DFT results

Compound; Space group; System; Method; Remark; Highest Γ-point phonon frequency [1/cm]; measured
cubic KNbO3; -; biaxially strained by +2% in the (001) plane; GGA-PBEsol; without LO-TO splitting; 487; unstrained KNbO3 (cubic, Pm-3m): highest zone-centre phonon = 815 cm⁻¹ (1180 K, LO3 mode, IR reflectance)
CoTi2; Fm-3m; -; GGA-PBE; without LO-TO splitting; 265; -
InTe; P63/mmc; -3.6% biaxial strain in the (0001) plane, other dimensions held; PET-MAD-S 1.6+D3(BJ) (machine-learned potential); without LO-TO splitting; 223; -
TiHf2NbO8; Cmm2; -; PET-OMat-S (machine-learned potential); without LO-TO splitting; 724; -
AgAl3; P4/mmm; -2% biaxial strain in the (001) plane; GGA-PBE; without LO-TO splitting; 301; -
Li3GaAs2Mo2O14; P-1; -; MACE-MPA-0 (machine-learned potential); without LO-TO splitting; 899; -
Zr2FeSe2S2; Cm; -; SevenNet-l3i5+D3(BJ) (machine-learned potential); without LO-TO splitting; 414; -
CaZnO2; P-4m2; -; rigid-ion Morse (force field); "doubtful: it relaxed to a cell whose proportions differ from the given one's by over 8%; without LO-TO splitting"; 596; -
SrCaO2; P-6m2; -; rigid-ion Morse (force field); without LO-TO splitting; 579; -
wurtzite AlN; -; -; GGA-PBEsol; without LO-TO splitting; 715; AlN (F-43m): highest zone-centre phonon = 646 cm⁻¹ (film, infrared spectroscopic ellipsometry)
W2Mo2Se7Te; P3m1; -; PET-MAD-S 1.6+D3(BJ) (machine-learned potential); without LO-TO splitting; 352; -
PrHg2; P6/mmm; -; GGA-PBE; "not the ground state; without LO-TO splitting"; 114; -
ordered In0.5Al0.5Sb; P-4m2; biaxially strained by -2.25% in the (001) plane, cell otherwise fixed; GGA-PBE; without LO-TO splitting; 317; -
2H-WSe2; P63/mmc; +0.5% biaxial strain in the (0001) plane; DFT-LDA; without LO-TO splitting; 309; unstrained WSe2 (P63/mmc): highest zone-centre phonon = 310 cm⁻¹ (resonant Raman scattering)
GaB3N2P2; Imm2; biaxially strained by +1.6% in the (010) plane; GFN1-xTB (tight binding); without LO-TO splitting; 1185; -
Hg3S2Se; C2; -; PBE+D3; without LO-TO splitting; 323; -
BiSbS3; R3m; -; MACE-MPA-0+D3(BJ) (machine-learned potential); without LO-TO splitting; 277; -
ordered ZnSe0.75Te0.25; P3m1; -; Stillinger-Weber (force field); without LO-TO splitting; 327; -
Mo3C2Si; P63/mmc; -; SevenNet-l3i5 (machine-learned potential); without LO-TO splitting; 494; -
NbSSe; -; freestanding sheet; GGA-PBEsol; without LO-TO splitting; 373; -
InScO2; P63/mmc; -; MACE-MPA-0 (machine-learned potential); without LO-TO splitting; 533; -
L12 PaIr3; -; biaxially strained by +1.2% in the (001) plane; GGA-PBEsol; without LO-TO splitting; 170; -
Os; P63/mmc; +3% biaxial strain in the (11-20) plane, other dimensions held; DFT-LDA; without LO-TO splitting; 175; -
S; P3121; -; GGA-PBE; "doubtful: it relaxed to a cell whose proportions differ from the given one's by over 8%; without LO-TO splitting"; 484; S (Fddd): highest zone-centre phonon = 476.8 cm⁻¹ (vibrational spectroscopy below 20 K)